Computed values

DFT-r2SCAN run on orthorhombic Sr3Sn2S7 (Pbam, orthorhombic) finished: n-type DOS effective mass = 0.21 m0, Nc at room temperature = 2.4e+18 cm⁻³, energy separation between the two lowest conduction bands = 0.85 eV, effective mass (holes) = 1.2 m0, mh* (DOS) = 4.1 m0, valence band effective density of states Nv at room temperature = 2.1e+20 cm⁻³
DFT-r2SCAN run on orthorhombic Ba2GeO4 (barium orthogermanate) (Pnma, orthorhombic) finished: n-type DOS effective mass = 0.53 m0, Nc at room temperature = 9.8e+18 cm⁻³, energy separation between the two lowest conduction bands = 0.56 eV, effective mass (holes) = 2.0 m0, mh* (DOS) = 2.3 m0, valence band effective density of states Nv at room temperature = 9e+19 cm⁻³
DFT-r2SCAN run on orthorhombic Gd2SnS5 (Pbam, orthorhombic) finished: n-type DOS effective mass = 0.25 m0, Nc at room temperature = 3.1e+18 cm⁻³, energy offset of the next same-spin conduction band = 1.06 eV, effective mass (holes) = 1.0 m0, mh* (DOS) = 1.6 m0, valence band effective density of states Nv at room temperature = 5e+19 cm⁻³
DFT-r2SCAN run on Sr2YSbO6 (R-3) finished: n-type DOS effective mass = 0.43 m0, Nc at room temperature = 7.1e+18 cm⁻³, energy separation between the two lowest conduction bands = 1.45 eV, effective mass (holes) = 3.2 m0, mh* (DOS) = 8.7 m0, valence band effective density of states Nv at room temperature = 6.5e+20 cm⁻³
r2SCAN+rVV10 run on monoclinic Rb3AcNp2S6 (C2/m, monoclinic) finished: n-type DOS effective mass = 0.67 m0, Nc at room temperature = 1.4e+19 cm⁻³, energy offset of the next same-spin conduction band = 0.37 eV, separation between Ec↑ and Ec↓ = 0.31 eV, effective mass (holes) = 1.8 m0, mh* (DOS) = 2.0 m0
r2SCAN+U run on tetragonal Mg30NiMnO32 (P4/mmm, tetragonal) finished: n-type DOS effective mass = 12 m0, Nc at room temperature = 1.1e+21 cm⁻³, energy offset of the next same-spin conduction band = 0.00 eV, separation between Ec↑ and Ec↓ = 0.68 eV, effective mass (holes) = 6.8 m0, mh* (DOS) = 6.9 m0
r2SCAN+U run on monoclinic Cu3NiO(PO4)2 (P21/c, monoclinic) finished: n-type DOS effective mass = 12 m0, Nc at room temperature = 1.1e+21 cm⁻³, energy offset of the next same-spin conduction band = 0.00 eV, effective mass (holes) = 25 m0, mh* (DOS) = 14 m0, valence band effective density of states Nv at room temperature = 1.3e+21 cm⁻³
r2SCAN+rVV10 run on molybdenite (molybdenum disulfide) (P63/mmc, hexagonal) finished: n-type DOS effective mass = 3.2 m0, Nc at room temperature = 1.4e+20 cm⁻³, energy separation between the two lowest conduction bands = 0.00 eV, effective mass (holes) = 0.78 m0, mh* (DOS) = 0.78 m0, valence band effective density of states Nv at room temperature = 1.7e+19 cm⁻³ [expt.: hole mass = 0.8 m_e (2H, in the basal plane, 20 K, ARPES)]
DFT-r2SCAN run on Si (Cm) finished: n-type DOS effective mass = 0.61 m0, Nc at room temperature = 1.2e+19 cm⁻³, energy separation between the two lowest conduction bands = 0.51 eV, effective mass (holes) = 0.48 m0, mh* (DOS) = 0.84 m0, valence band effective density of states Nv at room temperature = 1.9e+19 cm⁻³ [expt.: Si (phase not stated): hole mass = 0.16 m_e (smallest effective mass)]
DFT-r2SCAN run on hexagonal NaCe3GeS7 (P63, hexagonal) finished: n-type DOS effective mass = 12 m0, Nc at room temperature = 1.1e+21 cm⁻³, energy offset of the next same-spin conduction band = 0.00 eV, separation between Ec↑ and Ec↓ = 0.39 eV, mh* (DOS) = 31 m0, valence band effective density of states Nv at room temperature = 4.2e+21 cm⁻³
r2SCAN+rVV10 run on trigonal RaMgBiH (P3m1, trigonal) finished: n-type DOS effective mass = 0.43 m0, Nc at room temperature = 7e+18 cm⁻³, energy separation between the two lowest conduction bands = 1.31 eV, effective mass (holes) = 0.75 m0, mh* (DOS) = 1.5 m0, valence band effective density of states Nv at room temperature = 4.8e+19 cm⁻³
r2SCAN+rVV10 run on tetragonal CsKCa2Bi2 (P4mm, tetragonal) finished: n-type DOS effective mass = 0.20 m0, Nc at room temperature = 2.3e+18 cm⁻³, energy separation between the two lowest conduction bands = 0.84 eV, effective mass (holes) = 3.2 m0, mh* (DOS) = 11 m0, valence band effective density of states Nv at room temperature = 9.4e+20 cm⁻³